Calculated properties

[HISS] Y2Pt2In (space group Immm): density of states within about 0.2 eV of the Fermi energy = 0.390 states/eV per atom
[PBEsol] Cd3Ga3Sb3SeS2 (space group Cm): enthalpy of formation = -0.36 eV atom⁻¹
[HSE12s] TiRu5 (space group Amm2): calculated energy band gap = 0.00 eV
[PBEsol] SnHfSi2O8 (space group P2/m): directionally averaged hole effective mass (harmonic mean) = 1.474 mₑ, Hill-averaged shear modulus G_H = 133.5 GPa, aggregate Young's modulus Y (VRH) = 340.0 GPa, Poisson's ratio (Hill) = 0.273, polycrystalline longitudinal elastic wave velocity v_l = 8.026 km/s
[HSE06+D3] As2S2Se (space group R-3m), on the lattice of Sb2S2Se: calculated minimum direct band gap = 1.272 eV
[rev-vdW-DF2] 1T-NbTe2 (space group P-3m1), -1% uniaxial strain along [1-100]: average volume per atom = 27.7 Å^3/atom [lab value: unstrained NbTe2 (C2/m): volume 26.20 Å³/atom (diffraction)]
[r²SCAN] Ti3Mo2Rh (space group P4/mmm): ρ_ph(300 K) in the ab plane = 20.85 micro-ohm cm, phonon-limited resistivity along the c axis at 300 K = 44.58 micro-ohm cm, electron-phonon coupling constant λ = 0.720, electron mean free path (EMFP) at 300 K = 3.298 nm
[PBEsol] Y3HfN4 (space group Cmmm): lowest Γ-point phonon frequency excluding acoustic modes (imaginary reported as negative) = 113.6 1/cm, electron-phonon coupling constant λ = 0.313, electron mean free path (EMFP) at 300 K = 13.48 nm
[PBEsol] alpha-BiFeO3, -1% biaxial strain in the (0001) plane: lowest Γ-point phonon frequency excluding acoustic modes (imaginary reported as negative) = 93.19 1/cm
[rVV10] ZnSe2C2O6F6 (space group R-3): average electron effective mass = 0.92 mₑ
[HSE06] Co3TlAl2 (space group P4/mmm): lowest Γ-point phonon frequency excluding acoustic modes (imaginary reported as negative) = 76.21 1/cm
[r2SCAN+D4+SOC] Na3InP2 (space group Ibam): average electron effective mass = 0.16 mₑ
[r²SCAN] AlB4N5 (space group Imm2), -1% biaxial strain in the (001) plane: elastic strain energy = 3.178 meV/atom, ⟨σ_∥⟩ (tension positive) = -7.230 GPa
[rVV10] NOCl (space group P2_1/c), at 4 GPa: calculated minimum direct band gap = 1.503 eV
[PET-OMat-S (machine-learned potential)] HfFeGa5 (space group P4/mmm): bulk modulus = 109 GPa
[PBEsol] ordered In0.25Ga0.25Al0.5N (space group I-42m), -2.4% biaxial strain in the (001) plane: elastic strain energy = 10.59 meV/atom, ⟨σ_∥⟩ (tension positive) = -5.973 GPa